First-principles data

hexagonal PdPtGe (P63mc)
functional: PBEsol
E_form: -0.48 eV atom⁻¹

V2FeRu (Pmmm), 3 + 3 superlattice
functional: PET-OMat-S (machine-learned potential)
E_form: -0.17 eV atom⁻¹

monoclinic LaAlTeSe (Pm), superlattice with 3/3 periodicity
functional: PBEsol
E_form: -1.20 eV atom⁻¹

VAu2 (C2/m)
functional: LAK
remark: doubtful: it includes the strain energy of another functional's geometry
E_form: 0.12 eV atom⁻¹

NaTaO3 (R3c)
functional: LDA
remark: doubtful: it includes the strain energy of another functional's geometry
E_form: -3.00 eV atom⁻¹
measured: NaTaO3 (orthorhombic perovskite, Pnma): formation enthalpy -2.856 eV/atom (powder, 298 K, oxide melt solution calorimetry with thermochemical cycle)

hexagonal ScAlTe2 (P-6m2), superlattice with 2/2 periodicity
functional: mBEEF
E_form: -0.68 eV atom⁻¹

Pb2SeS (P-3m1), 3 + 3 superlattice
functional: PBEsol
E_form: -0.55 eV atom⁻¹

Pb2CdSnSe2S2 (Pm), 1 + 1 superlattice
functional: MS2
remark: doubtful: it includes the strain energy of another functional's geometry
E_form: -0.48 eV atom⁻¹

L21 Fe2TiSi
functional: PBEsol
E_form: -0.81 eV atom⁻¹

monoclinic Ta2NiRh (P2/m), superlattice with 4/4 periodicity
functional: MACE-MPA-0 (machine-learned potential)
E_form: -0.30 eV atom⁻¹

cubic WRu2In (Fm-3m)
functional: PBEsol
E_form: 0.15 eV atom⁻¹

monoclinic Mg3Cd3SeSTe4 (Cm), superlattice with 2/2 periodicity
functional: r2SCAN
E_form: -0.92 eV atom⁻¹

tetragonal ZrTa2N (P4/nmm)
functional: r2SCAN
E_form: -0.97 eV atom⁻¹

V2Cr2GaSnC2 (P-3m1), 2 + 2 superlattice
functional: PBEsol
E_form: -0.29 eV atom⁻¹

rhombohedral Zr2InN (R-3m)
functional: MS0
remark: doubtful: it includes the strain energy of another functional's geometry
E_form: -1.14 eV atom⁻¹

rhombohedral ordered Cd0.5Hg0.5CN2 (R-3m), superlattice with 2/2 periodicity
functional: LDA
remark: doubtful: it includes the strain energy of another functional's geometry
E_form: 0.14 eV atom⁻¹